| crystal | symmetry | system | functional | remark | highest zone-center phonon [cm⁻¹] | experimental value |
|---|---|---|---|---|---|---|
| NbSi2C3 | P3m1 | - | MACE-MPA-0 (machine-learned potential) | without LO-TO splitting | 784 | - |
| ordered Al1.5Ga0.5O3 | Cm | +1.5% biaxial strain in the (010) plane | PET-OMAD-S (machine-learned potential) | without LO-TO splitting | 762 | - |
| InS | R3m | - | LDA | without LO-TO splitting | 299 | InS (Pnnm): highest zone-centre phonon 317.6 cm⁻¹ (single crystal, 300 K, Raman scattering) |
| CuPt-ordered Ga0.5Al0.5As | R3m | at 1 GPa | MACE-MPA-0 (machine-learned potential) | without LO-TO splitting | 337 | - |
| SnSi5Ge6 | Pm | - | GFN1-xTB (tight binding) | without LO-TO splitting | 344 | - |
| InLiO | P-42m | - | MACE-MPA-0 (machine-learned potential) | without LO-TO splitting | 741 | - |
| SrAuSi3 | I4mm | +0.75% biaxial strain in the (001) plane | PET-OMAD-S (machine-learned potential) | without LO-TO splitting | 370 | - |
| Ga2AlB2N5 | Imm2 | -2.4% biaxial strain in the (001) plane | rVV10 | without LO-TO splitting | 1000 | - |